First-principles data

Formula, Symmetry, Case, Functional, Result, measured
PtPdSe4, P21/c, -, DFT-PBEsol, a 5.732 Å; unit-cell parameter b 5.863 Å; length of lattice vector c 7.806 Å; ρ 7.817 g/cm3; mean distance to the closest neighbouring atom 2.421 Å; β (conventional cell) 90.66 °, -
VSe2, "P-3m1, #164", "2D slab, 2L", PBE+D3(BJ), work function Φ 5.00 eV, "VSe2 (P-3m1): work function 5 eV (film, 1 layer, 300 K, synchrotron photoemission)"
In6P2As3Sb, "Cm, #8", -, DFT-HSE06, calculated E_gap 0.49 eV, -
LiFeP, "P4/nmm, #129", -, DFT-PBEsol, density of states within about 0.4 eV of the Fermi energy 0.548 states/eV per atom, -